formula  symmetry  system  theory  calculated band gap [eV]  experimental value
AgAl3Te5  Cm, monoclinic  -  HSE06  1.40  -
CsBiF6 (caesium hexafluorobismuthate)  R-3, rhombohedral  -  PBE0  6.48  -
NaLiIn2Po4  I-4  -  HSE06  1.22  -
NaAlSiS4  I-4, tetragonal  -  DD-r2SCANH  6.12  -
Lu2UO6  P42/mnm, tetragonal  -  PBE  2.01  -
Mg2Ir2Si  C2/c  no spin  r2SCAN  0.00  -
BaAuF7  P-1, triclinic  -  HSE06  3.16  -
LaBiFe2O6  Imm2, orthorhombic  -  r2SCAN+U  2.54  LaBiFe2O6 (orthorhombic perovskite, Pnma): band gap 2.17 eV (ceramic, UV-Vis-NIR diffuse reflectance)